Simulation summary

PbSnS2, ultrathin sheet, -0.75% biaxial strain in its plane / WC (remark: doubtful) / ionization energy 4.75 eV
ordered PbS0.2Te0.8 (I4/mmm, No. 139), -1.5% uniaxial strain along [100] / PBE / energy relative to the unstrained cell 1.149 meV/atom / uniaxial stress, positive in tension -0.717 GPa
Ge8SSe4Te3 (Pm, No. 6) / HSE06@PBE / theoretical band gap 0.85 eV
GaAl2N3 (Cm, No. 8), Cm order with 39% unlike pairs / PBE / theoretical band gap 3.11 eV; vs measured: GaAl2N3 (alloy, P63mc): band gap 4.87 eV (film, optical transmittance and reflectance)
vacancy-ordered double perovskite cesium chlorostannate / PBEsol / volume 30.9 Å³/atom; vs measured: volume 30.77 Å³/atom (diffraction)
ordered Mg0.125Zn0.875O (Cm, No. 8), +3% uniaxial strain along [100] / PET-OMat-S+D3(BJ) (machine-learned potential) / volume 12.2 Å³/atom
Ta3Co3Ge2Si (P-6) / PBE (remark: doubtful: it includes the strain energy of another functional's geometry) / formation energy -0.42 eV/atom
platinum ditelluride, ultrathin sheet, +2.25% uniaxial strain along a shortest lattice vector, other dimensions held / PBEsol / ionization energy 4.78 eV
In4GaN3As2 (R3m, No. 160), at 10 GPa / PBE (remark: doubtful: the cell's symmetry or starting geometry may have kept it from a lower structure) / volume 17.9 Å³/atom
TiP-type zirconium monoarsenide, started as P63/mmc / r2SCAN / density of states within about 0.2 eV of the Fermi level 0.323 states/eV per atom
ordered Nb0.5Ta0.5C (P4/mmm, No. 123), on the lattice of VTaC2 / PBE (remark: without LO-TO splitting) / highest zone-center phonon frequency 689 cm-1
TiTaAl2 (P3m1, No. 156) / PBE / lattice constant a 2.940 Å / lattice constant c 27.50 Å / density 6.842 g/cm³ / mean distance to the nearest neighbour 2.834 Å
FeAl (Pm-3m), at 2.5 GPa / PBEsol / lattice constant a 2.833 Å / density 6.046 g/cm³ / mean distance to the nearest neighbour 2.454 Å / shortest distance from Fe to its first shell of neighbours 2.454 Å / longest distance from Fe to its first shell of neighbours 2.454 Å / change in volume -1.266 %; vs measured: FeAl (B2, Pm-3m) at ambient pressure: a = 2.917 Å (powder, before milling, long-range order parameter 0.885, XRD full-pattern fitting); FeAl (Pm-3m) at ambient pressure: density 5.56 g/cm³
cubic strontium titanium trioxide (Pm-3m, No. 221), +0.5% biaxial strain in the (001) plane / rigid-ion Morse (force field) / energy relative to the unstrained cell 0.474 meV/atom / mean in-plane stress, positive in tension 1.250 GPa
ordered MoSe1.25S0.75 (Cm, No. 8), +1% uniaxial strain along [010], other dimensions held / GFN1-xTB (tight binding) / hole mass (harmonic mean over directions) 1.258 m_e / energy relative to the unstrained cell 0.801 meV/atom / uniaxial stress, positive in tension 1.311 GPa
K2Ag2GeSe4 (Fddd, No. 70) / PBE / volume 29.2 Å³/atom